Calculated properties

[PBEsol] ordered Cd0.5Zn0.5S in P-4m2, No. 115: average volume per atom = 21.8 Å³ per atom
[PBE] Cd2HgS2Se in P3m1, No. 156, biaxially strained by +0.8% in the (0001) plane: perpendicular strain ε⊥ along the (0001) normal = -0.661 %
[PBE+D3(BJ)] Nb2SSe3 in P-6m2: average volume per atom = 20.6 Å³ per atom
[PBE] DyFe10Re2 in Immm, No. 71: formation energy from the elements = -0.04 eV per atom
[r2SCAN] SiTi in Fm-3m, No. 225: average volume per atom = 16.5 Å³ per atom
[PBE+D3] ordered Sn0.5Ge0.25Si0.25 in P-4m2, No. 115, under biaxial strain of -1.5% in the (001) plane, other dimensions fixed: calculated bandgap = 0.00 eV
[PBE] AlGa2InO6 in R3, No. 146: GH = 82.85 GPa, VRH Young's modulus = 216.6 GPa, elastic stiffness constant C11 = 335.1 GPa, elastic stiffness constant C12 = 152.7 GPa, elastic stiffness constant C13 = 106.1 GPa
[PBE] TaSiC2 in P3m1, +1.5% biaxial strain in the (0001) plane: average volume per atom = 12.6 Å³ per atom
[PBE] CuIn4 in I4/mmm, No. 139: unit-cell edge length a = 3.302 Å, length of lattice vector c = 21.65 Å, density = 7.356 g/cm3, mean nearest-neighbour distance = 3.045 Å
[r2SCAN] NbCoCu in Imma: d_max from Nb to its first coordination shell = 2.977 Å
[GW (G₀W₀@PBEsol)] ordered AlSe0.5S0.5 in P-6m2, No. 187: calculated bandgap = 2.15 eV
[PBE] MgMnTe2 in P-4m2, No. 115, uniaxially strained by +2.4% along [001]: mean transverse normal strain = -0.956 %
[LDA (VWN)] L12 CuNi3, at 8 GPa: mean Fermi velocity ⟨vF⟩ = 2.467 10⁵ m/s, largest on-site spin moment = 0.409 Bohr magnetons
[PBEsol] Al2B2MnV in Amm2, No. 38, biaxially strained by -1% in the (001) plane: d_max from B to its first coordination shell = 1.719 Å, perpendicular strain ε⊥ along the (001) normal = 0.966 %
[MACE-MPA-0 (machine-learned potential)] Ca3F8Zn in Cmmm, No. 65: average volume per atom = 15.4 Å³ per atom
[PBEsol] C2TaV in R-3m, No. 166, uniaxially strained by +1.5% along [0001]: density of states within about 0.2 eV of the Fermi energy = 0.401 states/eV per atom, mean Fermi velocity ⟨vF⟩ = 4.964 10⁵ m/s, energy relative to the unstrained structure = 3.099 meV atom⁻¹, axial stress under uniaxial loading (tensile positive) = 7.227 GPa
[PBEsol] Ge6PbV5 in P3m1, No. 156, in the PbSi5Ge6 lattice: density of states within about 0.4 eV of the Fermi energy = 0.867 states/eV per atom, spin polarization near EF = 10.13 %, largest on-site spin moment = 0.499 Bohr magnetons
[PBEsol] Mo2Nb in P-3m1, No. 164, biaxially strained by +3.6% in the (0001) plane: density of states within about 0.2 eV of the Fermi energy = 0.575 states/eV per atom, mean Fermi velocity ⟨vF⟩ = 7.350 10⁵ m/s, energy relative to the unstrained structure = 39.65 meV atom⁻¹, mean in-plane stress (negative in compression) = 10.91 GPa
[PET-OMAD-S (machine-learned potential)] AlAsGaSb in Pmm2, No. 25: K0 = 56 GPa
[PBE] zinc-blende InSb in F-43m: density = 5.376 g/cm3, mean nearest-neighbour distance = 2.874 Å, unit-cell edge length a = 6.636 Å, ⟨dNN⟩ (In site, 4-fold coordination) = 2.874 Å [experiment: density 5.775 g/cm³ (cubic, 300 K), a = 6.48 Å (300 K)]
[PBE] cubic perovskite BaMoO3 in Pm-3m: unit-cell edge length a = 4.073 Å, density = 6.914 g/cm3, mean nearest-neighbour distance = 2.205 Å [experiment: a = 4.041 Å (cubic perovskite, 300 K, powder XRD), density 7.08 g/cm³ (cubic perovskite, theoretical density)]
[rev-vdW-DF2] CGeSi2 in P3m1, No. 156: average volume per atom = 15.9 Å³ per atom
[PET-OMat-S (machine-learned potential)] ordered Hf0.4Zr0.6N in I4/mmm, No. 139: formation energy from the elements = -1.81 eV per atom
[PBEsol] HfSi4Ta2Zr in Pmm2, No. 25, biaxially strained by +1% in the (001) plane: density of states within about 0.2 eV of the Fermi energy = 0.438 states/eV per atom
[PBE] ordered Sc0.25In0.75N in Pm-3m, No. 221, +2.4% strain along [111], no Poisson relaxation: mean nearest-neighbour distance = 2.353 Å, minimum distance from In to its nearest neighbors = 2.353 Å, d_max from In to its first coordination shell = 2.353 Å
[PET-OMAD-S (machine-learned potential)] Ag3Hg in Pm-3m, No. 221: GH = 34.72 GPa, VRH Young's modulus = 94.34 GPa, elastic stiffness constant C11 = 141.9 GPa, elastic stiffness constant C12 = 95.87 GPa, elastic stiffness constant C44 = 45.77 GPa, ν (Hill average) = 0.359
[PBE] AlC2GeTa4 in P-6m2, No. 187, in the Zr4GeAlC2 lattice: mean nearest-neighbour distance = 2.455 Å, ⟨dNN⟩ (Ta site, 3-fold coordination) = 2.258 Å
[PBE] Mg3O9Sn2Zr in P-3m1, No. 164: calculated minimum direct band gap = 1.590 eV
[PBE+D3(BJ)] stage-2 lithiated graphite (C12Li): calculated bandgap = 0.00 eV [experiment: band gap 0 eV (a metal, no gap)]
[LAK] Si5Sn7 in P3m1, No. 156, uniaxially strained by +2.4% along [11-20]: density of states within about 0.4 eV of the Fermi energy = 0.133 states/eV per atom
[PBE] wurtzite GaSb in P63mc: min. optical phonon freq. at Γ (imag. as negative) = 39.09 cm-1
[PBE] B1 AgCl (remark: without LO-TO splitting): highest optical phonon frequency at Γ = 93 cm-1 [experiment: highest zone-centre phonon 105 cm⁻¹ (290 K, far-infrared reflection)]